HSE06 predicts that tetragonal Cs₂(SH)(SeH) in P4/m has a calculated Eg (direct) of 4.23 eV and a calculated Eg^SOC of 4.16 eV.
r2SCAN gives orthorhombic Mg₅Cr₇O₁₆ in C222₁ a mass density of 4.26 g cm⁻³ and a cohesive energy (E_coh) of 5.44 eV per atom.
r2SCAN predicts that orthorhombic iridium diarsenide in Fdd2 has a mean atomic volume of 17.7 Å³ per atom. In the lab, IrAs2 (P21/c) shows a volume of 17.34 Å³/atom (diffraction).
PBEsol ΔSCF, scaled to measurement predicts that cubic Na₂LiY₂B₃N₆ in Pn3̄m has an estimated energy of the first Ce³⁺ 4f–5d absorption band of 2.94 eV.